Simulation summary

When LaMnFeGe2 [I-4m2] is calculated with PET-OMat-S (machine-learned potential), the volume per atom is 18.1 Å³/atom. We ran OFR2 on ScNbV2P2 [I4mm] and found that its volume per atom is 14.5 Å³/atom. We ran DFT-PBEsol on Sn3Si2C3 [Fmm2] (remark: doubtful: it relaxed to a cell whose proportions differ from the given one's by over 8%) and found that its volume per atom is 16.9 Å³/atom. We ran MACE-MPA-0 (machine-learned potential) on Ag4NiAu [P4/mmm] and found that its volume per atom is 16.8 Å³/atom. We ran r2SCAN+rVV10 on BaNbP2O8 [C2/m] (+0.75% uniaxial strain along [100]) and found that its volume per atom is 14.3 Å³/atom. When Ti2VMoN2 [Imm2] (-3% uniaxial strain along [001]) is calculated with DFT-PBEsol, the volume per atom is 11.5 Å³/atom. When 1T-PtSe2 (+1.5% uniaxial strain along [11-20]) is calculated with rVV10, the volume per atom is 21.8 Å³/atom. Experiment gives unstrained PtSe2 (P-3m1) a volume of 20.18 Å³/atom (diffraction). We ran DFT-PBEsol on MoFe2Si [I4/mmm] and found that its volume per atom is 11.7 Å³/atom. When β-cristobalite-type GeO2 [I-42d] (+2.4% uniaxial strain along [001]) is calculated with DFT (r2SCAN), the volume per atom is 16.1 Å³/atom. Experiment gives unstrained GeO2 (P42/mnm) a volume of 9.26 Å³/atom (diffraction). We ran hybrid DFT (HSE06) on Mo3PdSe8 [R-3] and found that its volume per atom is 20.0 Å³/atom. We ran DFT-PBEsol on Nb4Ni4SiGe3 [I4mm] (+0.75% uniaxial strain along [110]) and found that its volume per atom is 13.9 Å³/atom. We ran optB88-vdW on BaPt2In [R-3m] and found that its volume per atom is 25.8 Å³/atom. We ran DFT-PBEsol on CrTi2SiC4 [P3m1] and found that its volume per atom is 11.6 Å³/atom. We ran DFT-PBEsol on ordered AlAs0.25Sb0.75 [P3m1] and found that its volume per atom is 27.7 Å³/atom. We ran DFT (r2SCAN) on TaMoCN [Imm2] and found that its volume per atom is 10.6 Å³/atom. We ran PET-OMat-S (machine-learned potential) on Al7As5Sb2 [I-4m2] and found that its volume per atom is 25.3 Å³/atom. We ran PET-OMat-S (machine-learned potential) on Fe3CoNi2Zn2N2 [Fmmm] and found that its volume per atom is 10.8 Å³/atom. We ran rVV10 on HfZrPtSe6 [P3m1] and found that its volume per atom is 24.7 Å³/atom. We ran DFT (r2SCAN) on Pb2SnS2Te [P-3m1] (at 2 GPa) and found that its volume per atom is 27.4 Å³/atom. We ran MS-B86bl on Al2NP [Pmn21] and found that its volume per atom is 14.9 Å³/atom. We ran DFT (r2SCAN) on ScPdP [F-43m] and found that its volume per atom is 17.7 Å³/atom. When HfGeSe4 [I41/a] (+2.4% uniaxial strain along [100]) is calculated with hybrid DFT (HSE06), the volume per atom is 22.8 Å³/atom. We ran HISS on Mg3Hf4Zr2 [P-1] (at 2 GPa) and found that its volume per atom is 22.6 Å³/atom. When Sr2Bi2O7 [Imma] (+0.5% biaxial strain in the (010) plane) is calculated with hybrid DFT (HSE06), the volume per atom is 15.1 Å³/atom. When NiGe [P4/nmm] is calculated with hybrid DFT (HSE06), the volume per atom is 12.9 Å³/atom. In the lab, NiGe (Pnma) shows a volume of 13.40 Å³/atom (diffraction). When Zr3ZnC [Pm-3m] is calculated with PET-MAD-S 1.6 (machine-learned potential), the volume per atom is 18.3 Å³/atom. When Ge2Si [Imm2] is calculated with DFT-PBEsol, the volume per atom is 21.8 Å³/atom. When CV2 [P-3m1] (+3% uniaxial strain along [0001]) is calculated with hybrid DFT (HSE06), the volume per atom is 10.7 Å³/atom. As measured, unstrained CV2 (Pbcn) has a volume of 10.99 Å³/atom (diffraction). When ordered Si0.5Ge0.5Cl2 [Pmn21] (+2% biaxial strain in the (100) plane) is calculated with DFT (LDA), the volume per atom is 26.5 Å³/atom. When Ir6Zn3ZrAl2 [Immm] is calculated with DFT-PBEsol, the volume per atom is 14.0 Å³/atom. When Zn2Cd2Se3Te [Pm] is calculated with DFT-PBEsol, the volume per atom is 26.5 Å³/atom. When ordered Zr0.5Ti0.5As [R-3m] is calculated with DFT-PBEsol, the volume per atom is 18.2 Å³/atom.